Calculated properties

| Crystal | Space group | Case | Functional | Remark | Result | experiment |
|---|---|---|---|---|---|---|
| GaAlB2N4 | P3m1 | - | PET-MAD-S 1.6 (machine-learned potential) | without LO-TO splitting | highest zone-center phonon frequency 1225 cm⁻¹ | - |
| AgP2 | P21/c, #14 | +1% biaxial strain in the (001) plane | HSE06@PBE | - | calculated smallest direct gap 1.279 eV | - |
| AgBrINa | R3m, #160 | - | PBEsol | - | mean electron effective mass 0.23 electron masses | - |
| Al2Ba | Fd-3m, #227 | on the lattice of CaAl2 | r2SCAN | - | Poisson's ratio (Hill average) 0.248; longitudinal speed of sound in a polycrystal 5.693 km/s; transverse speed of sound in a polycrystal 3.294 km/s; elastic Debye temperature 393.2 K | - |
| InKSe2 | I-42d, #122 | - | MACE-MPA-0 (machine-learned potential) | - | lowest optical phonon at the zone centre (negative if imaginary) 45.72 cm⁻¹ | - |
| beta-GeTe | - | - | GW (G0W0 from PBE) | - | calculated band gap 0.45 eV | GeTe (R3m): optical gap 0.8 eV (crystalline, approximate absorption edge, probably Burstein-shifted above the true gap) |
| O6Pb2TiZr | P4mm, #99 | - | PBEsol | - | formation energy -2.49 eV per atom | - |
| CaI2O2Zr | P4mm, #99 | at 1 GPa | PBE+D3(BJ) | - | change in volume -2.777 % | - |
| AlILiP | P63mc, #186 | -2% biaxial strain in the (0001) plane | PBEsol | - | strain normal to the (0001) plane 0.716 % | - |
| fluorite-type BiO2 | - | - | PET-MAD-S 1.6 (machine-learned potential) | - | volume 13.6 Å³ per atom | BiO2 (P21/m): volume 23.80 Å³/atom (298 K, diffraction) |
| ordered Sn0.5Ge3.5Hf3 | C2/m, #12 | - | PBEsol | - | volume 18.6 Å³ per atom | - |
| Ga2Ge3Te6 | R3m, #160 | - | vdW-DF-cx | - | calculated band gap 0.00 eV | - |
| VNiSi | F-43m | - | SCAN | - | density of states within about 0.2 eV of the Fermi level 1.032 states/eV per atom; mean Fermi velocity 1.731 10⁵ m/s; spin polarisation near the Fermi level 91.35 %; largest spin moment on one atom 0.874 μB | - |
| InN | - | - | PBEsol | - | volume 15.5 Å³ per atom | volume 15.39 Å³/atom (diffraction) |
| cubic SrZrO3 | Pm-3m | - | GW (G0W0 from PBE) | - | calculated smallest direct gap 5.221 eV | - |
| ordered In0.125Al0.875N | Cm, #8 | - | MACE-MPA-0 (machine-learned potential) | - | formation energy -1.25 eV per atom | - |